Computed values

Calculations on Pd2Ni6GeSi3 (Pm) with vdW-DF-C09 (remark: doubtful: the average over energy may be far from the value at the Fermi level itself, and can even change the other way) yield a N(E) within ~0.4 eV of EF of 0.374 states/eV per atom. Calculations on Ti3V2CN4 (R-3m) with DFT (LDA) yield a volume per atom of 8.8 Å³/atom. Calculations on TaWN2 (P3m1) (+1% biaxial strain in the (11-20) plane) with DFT-PBE yield a N(E) within ~0.2 eV of EF of 0.797 states/eV per atom, an average electron speed at the Fermi level of 2.618 10⁵ m/s, an E_strained − E_unstrained of 2.902 meV/atom and an average in-plane stress (tensile positive) of 3.567 GPa. Calculations on PbZrO3 (Amm2) (+1% uniaxial strain along [010]) with DFT-PBE yield a volume per atom of 15.1 Å³/atom. In experiments on unstrained PbZrO3 (Amm2), the volume is 14.36 Å³/atom (diffraction). With HSE06+D3(BJ), we obtain for the indium gallium oxide InGaO3 (R-3) (+1.6% strain along [0001], no Poisson relaxation) a computed min. direct gap of 3.444 eV. Measurements on unstrained InGaO3 (β-Ga2O3 type, C2/m) find a band gap of 3.3 eV (approximate). Calculations on the lithium tantalum niobium sulfide Li2TaNbS6 (R3) with DFT (LDA) (remark: doubtful: it includes the strain energy of another functional's geometry) yield an E_form of -1.05 eV per atom. Calculations on La3Ni8B4C2 (Fmmm) with DFT-PBE yield a volume per atom of 12.1 Å³/atom. With Stillinger-Weber (force field), we obtain for the cadmium mercury zinc selenide CdHgZnSe3 (Imm2) an incompressibility of 57 GPa. Calculations on ordered Sn0.75Si0.25C (P-43m) with optB86b-vdW yield a computed min. direct gap of 1.693 eV. Calculations on GeSb4S4 (P-3m1) with DFT-PBEsol (remark: doubtful: it includes the strain energy of another functional's geometry) yield an E_form of -0.18 eV per atom. Calculations on LaYGa2O6 (R32) with hybrid DFT (HSE06) yield a computed min. direct gap of 5.236 eV. Calculations on cubic indium nitride (-2% (001) biaxial strain) with GFN1-xTB (tight binding) yield an E_strained − E_unstrained of 4.648 meV/atom and an average in-plane stress (tensile positive) of -2.142 GPa. With DFT (LDA), we obtain for indium monotelluride (P6_3/mmc) a Hill-averaged shear modulus GH of 14.80 GPa, an isotropic Young's modulus in the Voigt–Reuss–Hill (VRH) scheme of 37.84 GPa, an elastic stiffness constant C11 of 58.78 GPa, an elastic stiffness constant C12 of 20.38 GPa and an elastic stiffness constant C13 of 14.58 GPa. With DFT (LDA), we obtain for the hafnium tungsten oxide HfWO4 (P4/mmm) a N(E) within ~0.2 eV of EF of 0.774 states/eV per atom. Calculations on the gallium aluminum indium nitride Ga3AlIn2N6 (P31m) with DFT (r2SCAN) yield a mh* (harmonic average over directions) of 0.434 m_0. Calculations on Ta2CSi (Pmm2) with DFT (LDA) (remark: doubtful: it includes the strain energy of another functional's geometry) yield an E_form of -0.17 eV per atom. With PET-OMat-S (machine-learned potential), we obtain for SiWO5 (Pmma) a volume per atom of 11.9 Å³/atom. Calculations on the copper cadmium tin oxide CuCdSn2O6 (R3) with AM05 yield a N(E) within ~0.2 eV of EF of 0.363 states/eV per atom, a spin polarisation of the electronic states near the Fermi level of -97.19 % and a highest spin magnetic moment among all atomic sites of 0.576 μB. With DFT (r2SCAN), we obtain for TaNb2W3 (P2/m) a mass density of 15.09 g/cc and a ⟨dNN⟩ of 2.753 Å. Calculations on LiCaHSnO4 (P2_1) with revPBE (remark: doubtful: it includes the strain energy of another functional's geometry) yield an E_form of -1.79 eV per atom. With PBEsol0, we obtain for cubic diamond (carbon) a computed bandgap of 6.47 eV. In the lab, C (Fd-3m) shows a band gap of 5.5 eV (diamond, bulk). Calculations on a sheet of InSbSeTe2 (on the lattice of BiSbSeTe2) with hybrid DFT (HSE06) yield an electron affinity (EA) of 4.92 eV. With LAK, we obtain for the vanadium silicide VSi (Pnma) a computed bandgap of 0.00 eV. With DFT-PBE, we obtain for the titanium cobalt palladium silicide TiCoPd3Si10 (R3m) an E_form of -0.26 eV per atom.